DFT results

## SnAgLi₂ (Fm-3m)
DFT-PBE results
cell volume per atom: 17.5 A^3/atom
experiment: volume 17.68 Å³/atom (diffraction)

## In3GaAs3P (Amm2)
MACE-MPA-0+D3(BJ) (machine-learned potential) results
cell volume per atom: 26.6 A^3/atom

## hexagonal niobium diboride
DFT-r2SCAN results
cell volume per atom: 9.2 A^3/atom

## SnTiSi₂O₈ (P3m1)
DFT-PBEsol results
cell volume per atom: 21.5 A^3/atom

## SnHfTeS₃ (Pm)
DFT (LDA) results
cell volume per atom: 24.1 A^3/atom

## actinium oxybromide (AcOBr) (P4/nmm)
DFT-r2SCAN results
cell volume per atom: 23.5 A^3/atom
experiment: volume 22.62 Å³/atom (diffraction)

## ordered NiGe₀.₅Si₀.₅ (Pmn2₁)
MACE-MPA-0 (machine-learned potential) results
cell volume per atom: 12.8 A^3/atom

## ordered In₀.₆Ga₀.₂Al₀.₂As (R3m)
MACE-MPA-0 (machine-learned potential) results
cell volume per atom: 27.2 A^3/atom

## NbBiNaKO₆ (F-43m)
DFT-PBEsol results
cell volume per atom: 13.2 A^3/atom

## iron monoboride (FeB) (I4₁/amd)
DFT-PBEsol results
cell volume per atom: 7.8 A^3/atom
experiment: FeB (Pnma): volume 8.23 Å³/atom (300 K, diffraction)

## InGaS₃ (R-3)
DFT-PBEsol results
cell volume per atom: 19.9 A^3/atom

## zinc telluride (ZnTe)
bond-order (force field) results
cell volume per atom: 27.4 A^3/atom
experiment: volume 28.22 Å³/atom (diffraction)